First-principles data

At the DFT-PBEsol level, RbAuO<sub>2</sub> in P2<sub>1</sub>/m (remark: doubtful: it relaxed to a cell whose proportions differ from the given one's by over 8%) shows a volume of 21.6 Å³/atom. Experimentally, RbAuO2 (Cmcm) has a volume of 20.89 Å³/atom (diffraction).

According to DFT (LDA), Ca<sub>3</sub>Sb<sub>2</sub>P in P6<sub>3</sub> has a volume of 27.8 Å³/atom.

According to EAM (force field), Ti3PdNi2 in P4/mmm (remark: doubtful: it relaxed to a cell whose proportions differ from the given one's by over 8%) has a volume of 15.0 Å³/atom.

At the DFT-PBEsol level, TiTaNi<sub>2</sub>Si<sub>2</sub> in Amm2 shows a volume of 13.4 Å³/atom.

At the SevenNet-0 (machine-learned potential) level, Sr3Al2SnGe in Imm2 shows a volume of 30.3 Å³/atom.

At the DFT-PBEsol level, InGa<sub>2</sub>Al<sub>2</sub>B<sub>3</sub>P<sub>8</sub> in P2 shows a volume of 17.2 Å³/atom.

According to r²SCAN+rVV10, Hf<sub>5</sub>S<sub>6</sub>Se<sub>4</sub> in C2/m has a volume of 23.6 Å³/atom.

According to MEAM (force field), Fe<sub>2</sub>Pt<sub>3</sub> in Fdd2 has a volume of 13.8 Å³/atom.

According to hybrid DFT (HSE06), W<sub>2</sub>NiIr<sub>3</sub>Co<sub>2</sub> in Pm (remark: doubtful: the cells may be in different spin or electronic states, so their differences needn't come from the stated change) has a volume of 12.9 Å³/atom.

At the hybrid DFT (HSE06) level, Li3YAs2 in P-3m1 shows a volume of 17.3 Å³/atom.

At the DFT (r2SCAN) level, TaNbIn in I4mm shows a volume of 19.2 Å³/atom.

At the DFT-PBEsol level, WNi<sub>6</sub>Cu<sub>5</sub> in Cmmm shows a volume of 11.2 Å³/atom.